Simulation summary

At the r²SCAN level, Tc$_{2}$MoV$_{8}$(010) surface in C2/m, monoclinic shows a γ$_{surf}$ of 3.0 J/m^2. According to r²SCAN, Ba3Ca2Si2N6 in C2/c has a rigidity modulus of 36 GPa and an elastic modulus of 93 GPa. At the r²SCANh level, CaSiN$_{2}$ (calcium silicon nitride) in Cmce, orthorhombic shows a magnetic moment per atom of 0.0 μB/atom. According to r²SCAN+U, ordered inverse spinel manganese orthotitanate has an E$_{f}$ of -2.6 eV/atom. In experiments on it, the formation enthalpy is -1750 kJ/mol (tetragonal, 298 K). At the r²SCAN+U+rVV10 level, α-vanadium oxysulfate (remark: the magnetic order is undecided) shows a magnetic moment per atom of 0.1 μB/atom. At the r²SCAN level, the (150) surface of Fe3Al2Si4 in Cmcm (no spin) shows a γ$_{surf}$ of 2.0 J/m^2. At the r²SCAN level, Heusler SnMnRh$_{2}$ shows a ΔE for release of Mn(s) of 1.27 eV per Mn atom. At the r²SCAN level, the potassium zinc phosphide K4ZnP2 in R-3m, no. 166 shows a rigidity modulus of 9 GPa and an elastic modulus of 23 GPa. According to r²SCAN, Ni$_{4}$CaAs$_{3}$(101) surface in Pnma, orthorhombic (non-spin-polarized) has a workfunction of 3.9 eV. According to r²SCAN, the (150) surface of Fe5Co in Cmmm has a γ$_{surf}$ of 2.7 J/m^2. According to r²SCAN, B$_{8}$O in Cm, monoclinic has a crystallographic density D$_{x}$ of 2.57 g/cc, a formation energy ΔE$_{cp}$ relative to the most competing phases of 20 meV/atom and a cohesive energy E$_{c}$ of 6.38 eV/atom. At the r²SCAN+U level, RhFeZnO$_{4}$ in Imma, orthorhombic shows a crystallographic density D$_{x}$ of 6.29 g/cc and a formation energy ΔE$_{cp}$ relative to the most competing phases of -3 meV/atom. According to r²SCAN, ThLa$_{3}$H$_{8}$ in Pm-3m, cubic has a magnetic moment per atom of 0.0 μB/atom. At the r²SCAN level, MoHfN$_{2}$ in Pnma, orthorhombic shows a calculated bandgap of 0.0 eV. According to HSE06, ScInB$_{2}$O$_{6}$ in R-3, rhombohedral has a calculated bandgap of 6.0 eV. At the r²SCAN level, quartz-type gallium orthophosphate shows a rigidity modulus of 29 GPa and an elastic modulus of 71 GPa. At the r²SCAN level, InBi (indium bismuthide) in P4/nmm, tetragonal shows an average volume per atom of 32 Å³ per atom. Measurements on it find a volume of 29.88 Å³/atom (diffraction). At the r²SCAN level, Al$_{3}$Ga$_{2}$Ba$_{3}$ in P6$_{3}$/mmc, hexagonal shows a strain at ultimate tensile strength (UTS) of 24 % and an ideal strength under tension parallel to c of 3.93 GPa. According to r²SCAN+rVV10, SnCdAg$_{2}$Se$_{3}$S in Cm, monoclinic has a magnetic moment per atom of 0.0 μB/atom. At the r²SCAN+U level, V$_{6}$O$_{13}$ (hexavanadium tridecaoxide) in C2/m, monoclinic shows a bulk modulus B$_{0}$ of 177 GPa. According to r²SCAN+DMFT at 600 K with a fixed double counting, Ga$_{4}$Ni$_{3}$Sr$_{3}$ in R3m, rhombohedral has a magnetic-ion character at the poorer band edge in DMFT, set to 0 if gapless or if a wide band determines the gap of 0.00 %. At the r²SCAN level, Zr2NiGe in P21/m shows an average volume per atom of 18 Å³ per atom. According to r²SCAN, Al$_{2}$CS(110) surface in I-42d, tetragonal has a γ$_{surf}$ of 1.6 J/m^2. According to PBEsol, DyCr2Si2C in P4/mmm (remark: 4f moments left out; the magnetic order is undecided) has a magnetic moment per atom of 0.2 μB/atom. According to r²SCAN, KMgH$_{3}$ (potassium magnesium hydride) in Pm-3m, cubic has a crystallographic density D$_{x}$ of 1.73 g/cc, a formation energy ΔE$_{cp}$ relative to the most competing phases of -17 meV/atom and a cohesive energy E$_{c}$ of 2.27 eV/atom. At the HSE06 level, GaNi$_{2}$O$_{4}$ in Imma, orthorhombic shows a calculated bandgap of 0.6 eV. According to r²SCAN, Co$_{3}$ScGeC in P6/mmm, hexagonal has a crystallographic density D$_{x}$ of 7.39 g/cc, a formation energy ΔE$_{cp}$ relative to the most competing phases of 51 meV/atom, a cohesive energy E$_{c}$ of 5.24 eV/atom and a DOS(E$_{F}$) of 0.25 per eV per atom. According to G0W0 with spin-orbit coupling, BiYO$_{3}$ in R3c, rhombohedral has a calculated bandgap of 4.6 eV. Experimentally, BiYO3 (defective fluorite-type cubic, Fm-3m) has a smallest direct gap of 3.6 eV (film, spectroscopic ellipsometry and optical transmission). At the r²SCAN+rVV10 level, InPt$_{5}$P in P4/mmm, tetragonal shows an average volume per atom of 16 Å³ per atom. According to r²SCAN, Sr2RuH6 in Fm-3m has a calculated bandgap of 2.6 eV. According to r²SCAN, V$_{4}$Bi$_{6}$CaO$_{20}$(001) surface in P-1, triclinic has an ionization potential (IP) of 5.5 eV. At the r²SCAN level, NiTc in P4/mmm, tetragonal shows a rigidity modulus of 117 GPa and an elastic modulus of 308 GPa.